Simulation summary

NiPtCuAl3 (space group Pmm2) (at 2.5 GPa) was studied in HSE06, where its calculated bandgap energy equals 0.0 eV.

Ca2TeF2 (space group P-3m1) (-1.5% biaxial strain in the (11-20) plane, other dimensions held) was studied in LDA, where its effective mass of electrons equals 0.55 m₀.

K3MgZn2Sb3O12 (space group C2) was studied in SevenNet-l3i5 (machine-learned potential), where its G_VRH equals 11.09 GPa, its isotropic Young's modulus in the Voigt–Reuss–Hill (VRH) scheme equals 29.93 GPa, its Poisson's ratio (Voigt–Reuss–Hill average) equals 0.349, its polycrystalline P-wave velocity equals 3.808 km/s, its speed of sound (shear waves, polycrystal) equals 1.834 km/s and its Debye temperature from elastic wave velocities equals 226.6 K.

Ba2GaNbO6 (space group Fm-3m) was studied in HSE06, where its calculated bandgap energy equals 4.9 eV.

PdTi2Te4 (space group C2/m) was studied in PBEsol, where its D(E) averaged from about 0.2 eV below to about 0.2 eV above EF equals 0.731 states/eV per atom.

Rb2Sn2O3 (space group R-3m) (+1.2% shear strain between [1-100] and [0001]) was studied in PBEsol, where its mean distance to the closest neighbouring atom equals 2.337 Å, its shortest O–neighbor distance in the first coordination shell equals 2.055 Å and its first-shell O bond distance (max.) equals 2.057 Å.

HfZrGeO6 (space group I4mm) was studied in MS-B86bl (remark: doubtful: it includes the strain energy of another functional's geometry), where its ΔEf equals -2.4 eV atom⁻¹.

CBrN (space group Pmmn) (pressurized to 1.5 GPa) was studied in PBEsol+D3(BJ), where its effective mass of electrons equals 0.75 m₀.

Within HSE06+D3, carbon dioxide (space group Pnma) (pressurized to 2 GPa) is found to have a volume per atom of 13 Å³/atom. Measurements on CO2 (Pa-3) at ambient pressure find a volume of 14.82 Å³/atom (150 K, diffraction).

chalcopyrite AgGaSe2 (space group I-42d) was studied in r²SCAN, where its calculated minimum direct band gap equals 0.807 eV. Experiment gives it a band gap of 1.83 eV (chalcopyrite, 300 K).

Within HSE06, CoRuAl (space group P3m1) (cell parameters taken from CoAgAl) (remark: doubtful: the cell isn't fully relaxed) is found to have a net magnetization of 0.8 μB/atom.

MnRhCoGe (space group F-43m) (+1% [111] uniaxial strain) was studied in PBEsol+DMFT, where its highest long-lived on-site d-electron moment in the paramagnetic (PM) phase equals 3.650 μ_B and its instantaneous d-shell moment (maximum over sites) equals 3.789 μ_B.

Within SCAN+rVV10, CoN2 (space group Pnnm) is found to have a D(E) averaged from about 0.4 eV below to about 0.4 eV above EF of 0.278 states/eV per atom, a spin polarization around the Fermi energy of -12.63 % and a maximum site-projected spin moment of 0.485 μ_B.

In3S4 (space group Fd-3m) (+1% (001) biaxial strain) was studied in SevenNet-0 (machine-learned potential), where its strain-induced change in total energy equals 0.245 meV atom⁻¹ and its average of the two in-plane principal stresses (tension taken as positive) equals 0.133 GPa.

Within HISS, half-Heusler HoNiBi is found to have a D(E) averaged from about 0.2 eV below to about 0.2 eV above EF of 1.407 states/eV per atom, a spin polarization around the Fermi energy of -75.82 % and a maximum site-projected spin moment of 3.369 μ_B.

C8H6CrS4 (space group P-1) was studied in HSE06 (remark: doubtful: it includes the strain energy of another functional's geometry), where its ΔEf equals 0.3 eV atom⁻¹.